MgCdS2 (space group Pmc21), (010) surface, 7.0 Å film
functional: PET-OMAD-S (machine-learned potential)
surface energy: 0.39 J m⁻²

Cd₄HgS₅ (space group Imm2, No. 44)
functional: TASK
CBM effective mass: 0.19 m₀

Nb2AlC MAX phase (space group P63/mmc), La substituting for Nb, 1 in 16
functional: mBEEF
DOS near E_F (about ±0.4 eV): 0.370 states/eV per atom

Pt5Sn2 (space group P4/mmm), Bi substituting for Sn (12-fold site), 25% Bi
functional: r²SCAN
DOS near E_F (about ±0.4 eV): 0.349 states/eV per atom

perovskite SrFeO₃, P at the O position (P_O), substitution level 1/24
functional: GGA-PBEsol
remark: doubtful
substitution energy E_sub: 2.83 eV

TaWAu (space group P4/nmm, No. 129)
functional: EAM (force field)
remark: doubtful: it relaxed to a cell whose proportions differ from the given one's by over 8%
C44: 82.34 GPa
Poisson's ratio ν_H in the Hill approximation: 0.345
polycrystalline longitudinal sound velocity: 3.883 km s⁻¹
aggregate shear-wave velocity V_S: 1.889 km s⁻¹
Debye characteristic temperature from elastic data: 244.2 K

Au₇Cu₂ (space group P6̄2m, No. 189)
functional: r2SCAN+D3(BJ)
ΔH_f: 0.02 eV atom⁻¹

GeSe₂ (space group I4̄2d, No. 122), Nb at the Ge position (Nb_Ge), substitution level 1/10
functional: r²SCAN
lattice constant a: 5.960 Å
c lattice constant: 9.680 Å
avg. dopant–NN distance (4 neighbors): 2.446 Å
relative change in volume per atom: 1.587 %

Cd₄ZnSeTe₄ (space group I4̄m2, No. 119), (100) facet, 4.5 Å thin film
functional: HSE
average nearest-neighbor distance: 2.661 Å
slab thickness between the outermost nuclei: 2.917 Å
smallest interatomic separation: 2.570 Å

Ca2Zn3GaGe4 (space group C222), Hg substituting for Zn (4-fold site), 1 in 9
functional: GGA-PBEsol
remark: doubtful: it relaxed to a cell whose proportions differ from the given one's by over 8%
DOS near E_F (about ±0.4 eV): 0.242 states/eV per atom

Y₄CuIn (space group P2₁/m, No. 11), Sr at the Y position (Sr_Y) (12-fold site), substitution level 1/16
functional: rev-vdW-DF2
DOS near E_F (about ±0.4 eV): 1.066 states/eV per atom

Cu₂ZnSiS₄ (space group Pmn2₁, No. 31), Cr at the Si position (Cr_Si), substitution level 1/4
functional: HSE
calculated largest gap near E_F: 1.157 eV
calculated E_LUMO − E_HOMO: 1.131 eV
total spin magnetic moment of the cell: 2 Bohr magnetons
highest spin moment of any atom: 2.338 Bohr magnetons
experimental value: undoped Cu2ZnSiS4 (wurtz-stannite, Pmn21): band gap 3.1 eV (indirect, E parallel to c, extrapolated to 0 K)

In3Ga5As8 (space group Pm), neutral In vacancy (site 1 of 3), 32-atom cell, from the pure elements
functional: MS-PBEl
remark: doubtful: it includes the strain energy of another functional's geometry
defect formation enthalpy ΔH_f: 2.90 eV

Ga₂Al₄As₃Sb₃ (space group Pm, No. 6), neutral Al-on-As antisite (Al_As) (site 1 of 3), simulation box of 24 atoms
functional: HSE
calculated largest gap near E_F: 0.515 eV
calculated E_LUMO − E_HOMO: 0.000 eV

YFeRuAsP (space group C2, No. 5)
functional: HSE
calculated bandgap energy: 0.00 eV

Be₂Ge₂PAs₃ (space group C2, No. 5), Sn at the Ge position (Sn_Ge), substitution level 1/8
functional: vdW-DF2
calculated largest gap near E_F: 0.808 eV
calculated E_LUMO − E_HOMO: 0.808 eV

MgY₅Sc₄ (space group P4/mmm, No. 123), (101) facet, 10.2 Å thin film
functional: SG4
workfunction: 3.12 eV

V5Ru2 (space group C2/m)
functional: GGA-PBEsol
DOS near E_F (about ±0.2 eV): 0.654 states/eV per atom

tetragonal SrRuO₃ (space group I4/mcm, No. 140)
functional: r²SCAN
DOS near E_F (about ±0.4 eV): 0.283 states/eV per atom
DOS spin polarization near E_F: -78.19 %
highest spin moment of any atom: 1.249 Bohr magnetons
experimental value: SrRuO3 (Pnma): ordered moment 1.4 μB (for Ru, neutron powder diffraction)

Hf₃RhPd₂Al₃, (101̄0) slab, ≈12-Å-thick layer with the outermost Pd substituted by Pt, indices in the ordered crystal's lattice basis
functional: GGA-PBEsol
average nearest-neighbor distance: 2.604 Å
distance between the outermost atomic planes: 10.58 Å
distance from a substituted site to the nearest host atom in the film: 2.608 Å

USbTe (space group P4/nmm, No. 129), (100) facet, 4.2 Å thin film
functional: PBEsol+SOC
remark: doubtful: the cells may be in different spin or electronic states, so their differences needn't come from the stated change
net magnetization: 0.84 μB per atom

Zr₅Ag (space group P4/mmm, No. 123)
functional: MEAM (force field)
B_0: 98 GPa

zircon LuVO₄
functional: r²SCAN
atomic volume: 12.7 Å3/atom
experimental value: volume 12.80 Å³/atom (298 K, diffraction)

Hf₃TiSe₆Te₂ (space group P2/m, No. 10)
functional: optB88-vdW
DOS near E_F (about ±0.4 eV): 0.312 states/eV per atom